Calculated properties

Experiment gives unstrained MgO (rocksalt, Fm-3m) a highest zone-centre phonon of 396.5 cm⁻¹ (single crystal, 295 K, infrared reflectance). With rigid-ion Morse (force field), we obtain for h-BN-type magnesia ((112̄0) plane strained biaxially by -1.6%) (remark: without LO-TO splitting) a maximum zone-center phonon frequency (no LO-TO splitting) of 639 cm⁻¹.
With PBE0@PBE, we obtain for Sb₂SiWO₈ (No. 6) a calculated lowest direct bandgap of 4.436 eV.
With PBE+SOC, we obtain for HfTi₂N₃ (No. 12) an electronic density of states near the Fermi level (within about 0.4 eV) of 0.385 states/eV per atom and a total energy with respect to the P2/m-ordered phase of -1.216 meV per atom.
With r²SCAN, we obtain for C15 Laves phase BaPd₂ ((001) plane strained biaxially by +0.8%) a strain energy of 0.608 meV per atom and an average in-plane normal stress (+ tensile, − compressive) of 0.625 GPa.
Calculations on B₅P₃As₂ (No. 160) (-3% strain applied along the [0001] axis) with GFN1-xTB (tight binding) yield a strain energy of 12.87 meV per atom and a tension-positive uniaxial stress of -11.23 GPa.
Calculations on Sc₆InN₇ (No. 71) with LDA yield a lattice parameter a of 3.162 Å, a unit-cell edge length b of 4.462 Å, a c-axis lattice parameter of 22.06 Å, a D_calc of 5.149 g/cm³, a mean distance to the closest neighbouring atom of 2.206 Å and a minimum first-shell distance around Sc of 2.178 Å.
With HSE06, we obtain for a 2D slab of H₂MnO₂ a largest on-site spin moment of 4.603 μB.
Calculations on EuNi₂As₂ (No. 139) ((001) plane strained biaxially by +1.6%) with SevenNet-l3i5 (machine-learned potential) yield a volume of 17.4 A^3/atom.
With r²SCAN, we obtain for ordered Ta₀.₄Nb₀.₆As (No. 12) (under 12 GPa) (remark: doubtful: the cells may differ in a second way, such as a distortion that only some of them made, so their differences needn't come from the stated change) an electronic density of states near the Fermi level (within about 0.2 eV) of 0.361 states/eV per atom.
In experiments on unstrained Sr2ZnMoO6 (I4/m), the band gap is 2.7 eV (powder, diffuse reflectance). Calculations on Sr2ZnMoO6 (Fm-3m) (-2% biaxial strain in the (110) plane) with HSE06@PBE yield a calculated band gap Eg of 3.96 eV.
With PW91, we obtain for MoSn₃S₈ (No. 166) an elastic constant C33 of 90.75 GPa, an elastic constant C44 of 21.99 GPa, a Poisson's ratio (Voigt–Reuss–Hill average) of 0.245, a longitudinal wave velocity of the polycrystalline aggregate of 3.905 km/s, a transverse acoustic velocity vT in polycrystalline form of 2.268 km/s and a Debye temperature from elastic constants of 258.2 K.
When LiCl (NaCl structure, Fm-3m) at ambient pressure is measured, the band gap is 9.5 eV (approximate value). Calculations on rocksalt lithium chloride (No. 225) (under 12 GPa) with LDA yield a calculated band gap Eg of 6.64 eV.
Calculations on Mn₂Ir₄HgGe (No. 166) with r²SCAN yield a magnetization M of 1.05 Bohr magnetons per atom.
Experimentally, NiSe (phase not stated) has a formation enthalpy of -14.1 kcal/mol (298 K). With r²SCAN, we obtain for rhombohedral nickel(II) selenide (remark: doubtful: it includes the strain energy of another functional's geometry) a formation energy of -0.34 eV per atom.
Experimentally, unstrained TlI (Cmcm) has an electronic permittivity of 7.7 (square of refractive index, labelled sodium D line). With LDA, we obtain for TlI (Fm-3m) (+1% biaxial strain in the (001) plane) a mean electronic dielectric constant ε∞ of 5.705.
With PBE, we obtain for Ba₂HfPbO₆ (No. 123) (-2.4% strain applied along the [001] axis) an electron effective mass of 0.19 mₑ.